Calculated properties

| formula | symmetry | system | functional | remark | result | measured |
|---|---|---|---|---|---|---|
| NaCuTaNbO6 | #146 | - | r²SCAN+rVV10 | doubtful | hole mass (harmonic mean over directions) 3.894 m_e | - |
| Bi2Te3 | #166 | +1.5% biaxial strain in the (0001) plane | DFT-LDA | doubtful: the gap is so narrow that the bands may be crossed or inverted | calculated band gap 0.07 eV | unstrained Bi2Te3 (rhombohedral tetradymite, R-3m): band gap = 0.15 eV (spectroscopy) |
| SiGe | Pnma | +2% uniaxial strain along [010] | PBE0 | - | calculated band gap 1.32 eV | Si0.5Ge0.5 (alloy, amorphous): optical gap = 1.45 eV (film, hydrogenated a-Si,Ge:H, about 50 at.% Ge, glow discharge, Tauc plot) |
| SnAl2 | #139 | on the lattice of GaAl2 | DFT-LDA | doubtful | mean Fermi velocity 12.48 10⁵ m/s | - |
| B2S2Te | #109 | - | DFT (PBE) | - | volume 17.1 Å³ per atom | - |
| fcc Cr | - | - | DFT (PBE) | - | density 7.272 g/cm³; mean distance to the nearest neighbour 2.561 Å; lattice constant a 3.621 Å; mean distance from the Cr site to its 12 nearest neighbours 2.561 Å | a = 3.68 Å (diffraction); Cr (bcc, Im-3m): density = 7.19 g/cm³ (293 K) |
| SnSi6C7 | #160 | +2% biaxial strain in the (0001) plane | DFT (PBEsol) | - | volume 11.5 Å³ per atom | - |
| monoclinic AlNbO4 | C2/m | -0.5% uniaxial strain along [100] | HSE06@PBE | - | calculated smallest direct gap 5.847 eV | - |
| CsAgH4SO5 | Cm | - | MACE-MPA-0 (machine-learned potential) | - | energy of formation -1.26 eV per atom | - |
| Ta2NbRu3 | #123 | - | r²SCAN+rVV10 | - | density of states within about 0.2 eV of the Fermi level 0.691 states/eV per atom | - |
| CuAg7O4 | #166 | - | DFT (PBE) | doubtful: the gap is so narrow that the bands may be crossed or inverted | calculated smallest direct gap 0.033 eV | - |
| Bi4S3Se3 | - | two-dimensional (2D) nanosheet | DFT (PBE) | - | energy of formation -0.32 eV per atom | - |